DFT results

rutile SnO₂ by DFT-LDA => volume per atom 11.9 A^3/atom [expt.: volume 11.92 Å³/atom (diffraction)]